Computed values

GGA-PBEsol gives CdZn3O4 (space group Cm) (+2.4% biaxial strain in the (001) plane) a volume of 13.0 Å³ per atom.

GGA-PBEsol gives Mg$_2$ReB$_6$ (space group P6/mmm, No. 191) a volume of 9.1 Å³ per atom.

When unstrained NiAl (Pm-3m) is measured, the volume is 11.96 Å³/atom (diffraction). EAM (force field) predicts that B2 nickel monoaluminide (-1.5% (001) biaxial strain) has a volume of 11.3 Å³ per atom.

PET-MAD-S 1.6 (machine-learned potential) gives LiSbS$_2$ (space group R$\bar{3}$m, No. 166) a volume of 20.4 Å³ per atom.

Experiment gives NiFe (P4/mmm) a volume of 11.49 Å³/atom (diffraction). GGA-PBEsol gives L10 NiFe (space group P4/mmm) a volume of 10.9 Å³ per atom.

GGA-PBE gives CdZnO$_2$ (space group P3m1, No. 156) (-2.25% (0001) biaxial strain) a volume of 14.1 Å³ per atom.

GGA-PBEsol predicts that Ru3Ni5Ge2Si2 (space group P3m1) has a volume of 11.9 Å³ per atom.

LAK predicts that ZrTiSi$_2$ (space group Cmmm, No. 65) has a volume of 16.7 Å³ per atom.